Crystal  Symmetry  System  Functional  Result  lab value
EuCrPb$_{3}$  #57  -  PBE+U  lattice constant a 13.41 Å; b-axis length 6.777 Å; c-axis lattice parameter 6.501 Å  -
yttria (Y$_{2}$O$_{3}$)  #11  +1.5% biaxial strain in the (010) plane  DFT (r2SCAN)  lattice constant a 9.238 Å; b-axis length 3.358 Å; c-axis lattice parameter 9.422 Å; ρ 5.351 g/cm3; nearest-neighbor distance averaged over all atoms 2.265 Å; shortest O nearest-neighbour distance 2.215 Å  unstrained Y2O3 (cubic, Ia-3): density = 5.03 g/cm³ (X-ray density)
Ti$_{2}$GaC MAX phase  -  -  DFT (PBEsol)  lattice constant a 3.047 Å; c-axis lattice parameter 13.31 Å; ρ 5.508 g/cm3; nearest-neighbor distance averaged over all atoms 2.273 Å; shortest Ti nearest-neighbour distance 2.095 Å; longest Ti–neighbour distance in the first coordination sphere 2.095 Å  a = 3.07, c = 13.52 Å (MAX phase)
TiPt$_{2}$NiSi$_{4}$  #6  +1.5% uniaxial strain along [010]  DFT (PBE)  lattice constant a 5.483 Å; b-axis length 3.562 Å; c-axis lattice parameter 6.090 Å; ρ 8.505 g/cm3; nearest-neighbor distance averaged over all atoms 2.429 Å; shortest Pt nearest-neighbour distance 2.426 Å  -
Au$_{3}$Pd$_{2}$Cu$_{2}$Al$_{2}$  #156  +0.75% uniaxial strain along [0001]  DFT (PBEsol)  lattice constant a 4.319 Å; c-axis lattice parameter 8.288 Å; ρ 12.22 g/cm3; nearest-neighbor distance averaged over all atoms 2.582 Å; shortest Au nearest-neighbour distance 2.562 Å; longest Au–neighbour distance in the first coordination sphere 3.119 Å  -
Fe4Ti4Si7  I4/mmm  -  DFT (PBE)  lattice constant a 12.65 Å; c-axis lattice parameter 4.876 Å  -
1T-NbSe2  P-3m1  -1.5% biaxial strain in the (0001) plane  PBE+D3(BJ)  lattice constant a 3.373 Å; c-axis lattice parameter 6.151 Å; ρ 6.874 g/cm3; nearest-neighbor distance averaged over all atoms 2.588 Å; shortest Se nearest-neighbour distance 2.588 Å; longest Se–neighbour distance in the first coordination sphere 2.588 Å  unstrained NbSe2 (1T, P-3m1): a = 3.53, c = 6.29 Å; unstrained NbSe2 (hexagonal, high-temperature form): density = 6.46 g/cm³
3C-silicon carbide  #216  -  DFT (PBEsol)  lattice constant a 4.364 Å; ρ 3.204 g/cm3; nearest-neighbor distance averaged over all atoms 1.890 Å; closest interatomic contact involving silicon 1.890 Å  a = 4.36 Å (3C, 300 K), density = 3.22 g/cm³ (3C, 300 K)
R8 silicon  #148  -1% uniaxial strain along [0001]  DFT (PBE)  lattice constant a 9.476 Å; c-axis lattice parameter 5.607 Å; ρ 2.567 g/cm3; nearest-neighbor distance averaged over all atoms 2.367 Å; shortest Si nearest-neighbour distance 2.362 Å; longest Si–neighbour distance in the first coordination sphere 2.427 Å  unstrained Si (cubic, Fd-3m): density = 2300 kg/m³
beta-Ge3N4  P63/m  -1% biaxial strain in the (0001) plane  DFT (PBE)  lattice constant a 8.076 Å; c-axis lattice parameter 3.139 Å; ρ 5.131 g/cm3; nearest-neighbor distance averaged over all atoms 1.851 Å; shortest Ge nearest-neighbour distance 1.846 Å; longest Ge–neighbour distance in the first coordination sphere 1.860 Å  unstrained Ge3N4 (P63/m): a = 8.032 Å (powder diffraction); unstrained Ge3N4 (hexagonal): density = 5.25 g/cm³ (powder, 298 K)
Li$_{2}$InPb  #225  -  DFT (PBEsol)  lattice constant a 6.848 Å; ρ 6.949 g/cm3; nearest-neighbor distance averaged over all atoms 2.965 Å  -
chalcopyrite magnesium silicon arsenide  -  -  DFT (PBEsol)  lattice constant a 5.938 Å; c-axis lattice parameter 10.61 Å; ρ 3.590 g/cm3; nearest-neighbor distance averaged over all atoms 2.425 Å  a = 5.908, c = 10.6 Å